{"formula": "GaAlN₂ (gallium aluminum nitride)", "sg": "P3m1", "xc": "PET-OMat-S (machine-learned potential)", "volume [Å³ per atom]": 11.2}
{"formula": "LaAgSb₂ (lanthanum silver antimonide)", "sg": "P4/nmm", "xc": "r2SCAN meta-GGA", "remark": "doubtful: it includes the strain energy of another functional's geometry", "formation energy [eV per atom]": -0.84}
{"formula": "Pb4 S2 Se1 Te1", "sg": "R3m", "xc": "DFT (PBE)", "remark": "doubtful", "mean electron effective mass [electron masses]": 0.14}
{"formula": "rock-salt LaSb", "sg": "Fm3̄m", "measured": "volume 34.35 Å³/atom (diffraction)", "xc": "r²SCAN+rVV10", "volume [Å³ per atom]": 34.9}
{"formula": "InAl₂P₃ (indium aluminum phosphide)", "sg": "P3m1", "xc": "DFT-LDA", "volume [Å³ per atom]": 21.5}
{"formula": "Ge1 O6 Sn1 Zn2", "sg": "R3", "case": "+1% equibiaxial strain in (0001)", "xc": "DFT (PBE)", "energy relative to the unstrained cell [meV/atom]": 2.367, "mean in-plane stress, positive in tension [GPa]": 3.582}
{"formula": "HfTaV₄N₆ (hafnium tantalum vanadium nitride)", "sg": "P3m1", "case": "-0.8% equibiaxial strain in (101̄0)", "xc": "r2SCAN meta-GGA", "theoretical band gap [eV]": 0.00}
{"formula": "WS₂ (tungsten sulfide)", "case": "two-dimensional structure", "xc": "HSE06@PBE", "ionization potential [eV]": 5.96}